DFT results

orthorhombic Zr<sub>2</sub>Ru<sub>3</sub>PdSi<sub>3</sub> in Amm2, (110) surface plane, d<sub>slab</sub> = 7.1 Å
functional: HSE06 hybrid DFT
mean density of states in a window of roughly ±0.2 eV centred on E<sub>F</sub>: 0.443 states/eV per atom

LiYbO2, (001) film, about 7 Å thick, with Y for the outermost Yb
functional: HSE06 hybrid DFT
remark: doubtful; 4f levels left out
electron affinity: 1.1 eV

BaIrO3 in P63mc, (10-10) surface, 4.9 Å film
functional: HSEsol
calculated band gap E<sub>g</sub>: 0.0 eV
measured: bulk BaIrO3 (9R, C2/m): optical gap = 0.15 eV (single crystal, approximate, gap opening below the 180 K magnetic transition)

tetragonal ScPt<sub>6</sub>Al in P4/mmm, neutral Pt on the Al site, periodic cell with 32 atoms
functional: rev-vdW-DF2
mean density of states in a window of roughly ±0.4 eV centred on E<sub>F</sub>: 0.743 states/eV per atom

P in P-3m1
functional: rev-vdW-DF2
volume per atom: 19 Å3/atom
measured: P (Cmce): volume = 19.03 Å³/atom (293 K, diffraction)

cotunnite HfO<sub>2</sub> in Pnma, Ag incorporated on the Hf sublattice, x_Ag = 12.5%
functional: r2SCAN meta-GGA
total magnetization of the cell: 1 μB
highest spin moment of any atom: 0.270 μB

Y2NbIr3 in P63/mmc, Ta substituting for Y, 1 in 12
functional: GGA-PBEsol
length of lattice vector a: 5.527 angstrom
cell parameter along the c axis: 8.245 angstrom
average distance from the dopant site to its 16 nearest neighbors: 3.158 angstrom
volume change per atom: -0.754 %

tetragonal VCr<sub>2</sub>Co<sub>5</sub> in I4/mmm
functional: r2SCAN meta-GGA
remark: doubtful: it includes the strain energy of another functional's geometry
heat of formation: 0.3 eV/atom

stannite Cu<sub>2</sub>ZnSnSe<sub>4</sub>, Zr incorporated on the Cu sublattice, 1-in-10 replacement
functional: BLYP
remark: doubtful: it includes the strain energy of another functional's geometry
substitution energy E<sub>sub</sub>: -1.3 eV

monoclinic Ag<sub>4</sub>Zn in C2/m, (100) surface plane, d<sub>slab</sub> = 9.5 Å
functional: r2SCAN meta-GGA
vacuum work function: 4.0 eV

β-SeO2 in Pmc21, Cr substituting for Se (site 2 of 2), 1 in 8
functional: rVV10
total magnetization of the cell: 2 μB
highest spin moment of any atom: 1.423 μB

monoclinic Sc<sub>4</sub>GaAl<sub>3</sub>N<sub>8</sub> in Cm
functional: WC
calculated max. energy gap near E<sub>F</sub>: 2.546 eV
calculated HOMO-LUMO energy gap ΔE<sub>HL</sub>: 2.546 eV

δ′-NbN, H incorporated on the N sublattice, 1-in-18 replacement
functional: DFT-LDA
remark: doubtful: it includes the strain energy of another functional's geometry
substitution energy E<sub>sub</sub>: 3.6 eV

Ir8Ni in I4/mmm, (100) surface, 8.1 Å film
functional: r2SCAN meta-GGA
mean density of states in a window of roughly ±0.2 eV centred on E<sub>F</sub>: 1.201 states/eV per atom

tetragonal LaAu<sub>4</sub> in I4/mmm, (001) surface plane, d<sub>slab</sub> = 9.7 Å
functional: PET-OMat-S (machine-learned potential)
surface energy σ: 0.7 J m-2

Mg5Rh6Sn in Cmmm
functional: MACE-MPA-0 (machine-learned potential)
Voigt–Reuss–Hill shear modulus: 65.01 GPa
Hill-averaged Young's modulus: 164.7 GPa
ν<sub>H</sub>: 0.267
longitudinal wave velocity of the polycrystalline aggregate: 5.171 km/s
S-wave velocity of the polycrystalline material: 2.917 km/s
Debye temperature from elastic constants: 387.2 K